MgB2 in I41/amd
functional: r2SCAN+rVV10
bulk modulus: 161 GPa
measured: MgB2 (hexagonal MgB2 (AlB2 type), P6/mmm): bulk modulus = 155 GPa (powder, 300 K, synchrotron x-ray diffraction in diamond anvil cell)